DFT results

Calculations on wurtzite InN(11-20) (5.4 Å thick film) with MACE-MPA-0 (machine-learned potential) yield a surface formation energy of 1.38 J/m^2. With DFT-PBE, we obtain for InAlSbBi in R3m, No. 160 a computed energy gap between occupied and unoccupied states of 0.000 eV. With RPBE, we obtain for CuO in P42/mmc a volume per atom of 11.7 Å³/atom. When CuO (C2/c) is measured, the volume is 9.85 Å³/atom (diffraction). With DFT-PBEsol, we obtain for Pt2GeSi(100) in Pmn21, No. 31 (5.5 Å thick film) a surface formation energy of 1.53 J/m^2. With optB86b-vdW, we obtain for a (001) film of Ta (about 10 Å thick, with W for the outermost Ta) a DOS within ~0.2 eV of EF of 1.447 states/eV per atom. Calculations on InAl2P2As in P3m1, No. 156 with DFT-r2SCAN yield an average electron effective mass of 0.34 m₀. Calculations on a Hg-for-Ag substitution (site 1 of 4) in Ag2BiO3 in Pc, No. 7 (1-in-8 replacement) with MACE-MPA-0 (machine-learned potential) yield a substitutional energy of -0.35 eV. Calculations on a neutral Te antisite on the Se site in Zn4TeSe3 in P-43m, No. 215 (supercell size: 32 atoms) with HSE06@PBE yield a computed widest gap in the density of states around EF of 1.830 eV and a computed energy gap between occupied and unoccupied states of 1.830 eV. With PET-MAD-S 1.6+D3(BJ) (machine-learned potential), we obtain for Al4As3P in P-43m, No. 215 an E_f of -0.62 eV/atom. Calculations on Hf2TiNiSi4 in Pm with DFT (LDA) yield a DOS within ~0.4 eV of EF of 0.534 states/eV per atom. With DFT-PBEsol, we obtain for Si15P in F-43m a cell parameter a of 10.82 Å. With rev-vdW-DF2, we obtain for MoO2Br2 in Cc, No. 9 (remark: doubtful) a directionally averaged hole effective mass (harmonic mean) of 1.404 m₀.